According to GGA-PBEsol, the (110) surface of Cs2SiH6 in Fm-3m (11.8 Å film) has a surface energy of 0.19 J/m².
At the HSE level, Co in P6/mmm (remark: doubtful: the cells may be in different spin or electronic states, so their differences needn't come from the stated change) shows a net magnetization of 1.98 Bohr magnetons per atom. Measurements on Co (phase not stated) find a saturation moment per atom of 1.72 μB (saturation moment).
According to GGA-PBEsol, the point defect Ag_Au in Au (3.7% Ag doping) has an electronic density of states near the Fermi level (within about 0.4 eV) of 0.279 states/eV per atom.
According to r²SCAN, a neutral La vacancy in La2PoH4 in R-3m (49-atom cell) has an average nearest-neighbor outward relaxation at the defect site of 0.329 Å and a maximum atomic displacement in the host lattice of 0.641 Å.
According to optB88-vdW, a neutral H interstitial in GeSi4C2 in Cm (42-atom cell, from the pure elements) (remark: doubtful: it includes the strain energy of another functional's geometry) has an E_f of 0.46 eV.
At the SevenNet-0 (machine-learned potential) level, Mg2CeSi2 in P4/mmm shows a volume per atom of 20.8 Å3/atom. Experimentally, Mg2CeSi2 (P4/mmm) has a volume of 20.83 Å³/atom (diffraction).
According to GGA-PBEsol, a (100) film of BaCaZn (about 14 Å thick (on the ordered crystal's own axes), with Cd for the outermost Ca) has an electronic density of states near the Fermi level (within about 0.2 eV) of 1.007 states/eV per atom.
At the HSEsol level, the (11-20) surface of LaNiGa in P63/mmc (4.3 Å film) shows a calculated band gap Eg of 0.00 eV.
At the PET-OMat-S (machine-learned potential) level, Te substituting for S (site 4 of 4) in weissbergite (TlSbS2) in P-1 (1 in 16) shows a ΔE_sub of 0.42 eV.
At the vdW-DF-C09 level, the neutral point defect O_i in NaSrRhF6 in P312 (27-atom supercell, referenced to the pure elements) (remark: doubtful: it includes the strain energy of another functional's geometry) shows an E_f of 0.72 eV.
At the HISS level, the (001) surface of Au5Ag6Ga in Immm (t_film = 11.9 Å) (remark: doubtful: it includes the strain energy of another functional's geometry) shows a surface energy of 0.94 J/m².
At the HSE level, the point defect Ta_Ti in TiAuAl in F-43m (site fraction 1/8) (remark: doubtful: it includes the strain energy of another functional's geometry) shows a ΔE_sub of 1.63 eV.
According to GGA-PBEsol, the (11-20) surface of Sc4InSnC2 in P-6m2 (t_film = 6.6 Å) has an E_vac − EF of 2.83 eV.
At the r²SCAN level, the point defect Mo_Al in NbRu2Al in Fm-3m (site fraction 1/8) shows an electronic density of states near the Fermi level (within about 0.4 eV) of 0.276 states/eV per atom.
At the HSE level, the (11-20) surface of LaAlWO6 in P312 (t_film = 5.1 Å) shows a mean nearest-neighbour (NN) spacing of 1.844 Å, a slab thickness d between the centres of the outermost atoms of 6.370 Å and a shortest nearest-neighbor distance of 1.692 Å.
At the PET-OMat-S (machine-learned potential) level, the (11-20) surface of RbScTe2 in R-3m (t_film = 8.5 Å) shows a surface energy of 0.27 J/m².